Simulation summary

crystal  symmetry  functional  result  measured
Zn$_{2}$Ca$_{2}$Sb$_{2}$O  P6$_{3}$/mmc, hexagonal  PET-OMAD-S (machine-learned potential)  C44 29.64 GPa; ν$_{VRH}$ 0.298; polycrystalline longitudinal sound velocity 4.248 km/s; S-wave velocity of the polycrystalline material 2.280 km/s; θ$_{D}$ from elastic constants 271.3 K  -
Hg$_{5}$SeTe$_{4}$  I-4m2, tetragonal  PET-OMat-S (machine-learned potential)  C44 20.30 GPa; ν$_{VRH}$ 0.318; polycrystalline longitudinal sound velocity 2.634 km/s; S-wave velocity of the polycrystalline material 1.360 km/s; θ$_{D}$ from elastic constants 137.7 K  -
MgLa4Ga  P4/mmm  PET-MAD-S 1.6 (machine-learned potential)  C44 23.47 GPa; ν$_{VRH}$ 0.335; polycrystalline longitudinal sound velocity 2.742 km/s; S-wave velocity of the polycrystalline material 1.366 km/s; θ$_{D}$ from elastic constants 145.4 K  -
AlGaAsSb  R3m, rhombohedral  DFT-PBEsol  C44 29.85 GPa; ν$_{VRH}$ 0.268; Vickers hardness predicted by an empirical model 4.946 GPa; polycrystalline longitudinal sound velocity 4.676 km/s; S-wave velocity of the polycrystalline material 2.633 km/s; θ$_{D}$ from elastic constants 295.2 K  -
PtGe$_{2}$  Fm-3m, cubic  rev-vdW-DF2  C44 9.12 GPa; ν$_{VRH}$ 0.444; polycrystalline longitudinal sound velocity 3.590 km/s; S-wave velocity of the polycrystalline material 1.140 km/s; θ$_{D}$ from elastic constants 145.0 K  -
Cu  -  DFT-PBEsol  C44 91.71 GPa; ν$_{VRH}$ 0.341; polycrystalline longitudinal sound velocity 5.111 km/s; S-wave velocity of the polycrystalline material 2.511 km/s; θ$_{D}$ from elastic constants 373.5 K  C44 75.1 GPa (A1, single crystal, 298 K, adiabatic), Poisson's ratio 0.33 (fcc, polycrystal), longitudinal speed of sound 4700 m/s (mean value), transverse speed of sound 2.27 km/s (approximate), Debye temperature 343 K (compiled low-temperature limit)
Ag$_{2}$PdY$_{3}$  P-3m1, trigonal  PET-OMAD-S (machine-learned potential)  C44 27.64 GPa; ν$_{VRH}$ 0.331; polycrystalline longitudinal sound velocity 4.000 km/s; S-wave velocity of the polycrystalline material 2.009 km/s; θ$_{D}$ from elastic constants 238.9 K  -
Ti$_{3}$Te$_{2}$Se  R32, rhombohedral  hybrid DFT (HSE06)  C44 106.9 GPa; ν$_{VRH}$ 0.231; polycrystalline longitudinal sound velocity 5.484 km/s; S-wave velocity of the polycrystalline material 3.245 km/s; θ$_{D}$ from elastic constants 398.5 K  -
Ga7As5Sb2  I-4m2  DFT-PBEsol  C44 47.58 GPa; ν$_{VRH}$ 0.248; Vickers hardness predicted by an empirical model 5.737 GPa; polycrystalline longitudinal sound velocity 4.578 km/s; S-wave velocity of the polycrystalline material 2.651 km/s; θ$_{D}$ from elastic constants 302.6 K  -
NbZrHfN$_{3}$  P-6m2, hexagonal  PET-MAD-S 1.6 (machine-learned potential)  C44 158.8 GPa; ν$_{VRH}$ 0.201; polycrystalline longitudinal sound velocity 6.947 km/s; S-wave velocity of the polycrystalline material 4.250 km/s; θ$_{D}$ from elastic constants 621.2 K  -
NbTi$_{3}$C$_{4}$  R-3m, rhombohedral  GFN1-xTB (tight binding)  C44 159.0 GPa; ν$_{VRH}$ 0.266; polycrystalline longitudinal sound velocity 8.544 km/s; S-wave velocity of the polycrystalline material 4.824 km/s; θ$_{D}$ from elastic constants 757.7 K  -
Pb$_{6}$S$_{5}$Se  P-3m1, trigonal  MACE-MPA-0 (machine-learned potential)  C44 35.50 GPa; ν$_{VRH}$ 0.286; polycrystalline longitudinal sound velocity 3.312 km/s; S-wave velocity of the polycrystalline material 1.813 km/s; θ$_{D}$ from elastic constants 198.8 K  -
PtBaS  P6$_{3}$/mmc, hexagonal  PET-OMAD-S (machine-learned potential)  C44 31.50 GPa; ν$_{VRH}$ 0.298; polycrystalline longitudinal sound velocity 3.832 km/s; S-wave velocity of the polycrystalline material 2.054 km/s; θ$_{D}$ from elastic constants 240.6 K  -
BaRh2Cu  R-3m  PET-OMAD-S (machine-learned potential)  C44 8.62 GPa; ν$_{VRH}$ 0.313  -
Hg$_{4}$MgSe$_{5}$  I-4, tetragonal  DFT-PBEsol  C44 21.28 GPa; ν$_{VRH}$ 0.372; polycrystalline longitudinal sound velocity 3.100 km/s; S-wave velocity of the polycrystalline material 1.401 km/s; θ$_{D}$ from elastic constants 154.4 K  -
In3Al3PN5  P3m1  MACE-MPA-0 (machine-learned potential)  C44 46.92 GPa; ν$_{VRH}$ 0.319; Vickers hardness predicted by an empirical model 7.955 GPa; polycrystalline longitudinal sound velocity 6.218 km/s; S-wave velocity of the polycrystalline material 3.207 km/s; θ$_{D}$ from elastic constants 441.3 K  -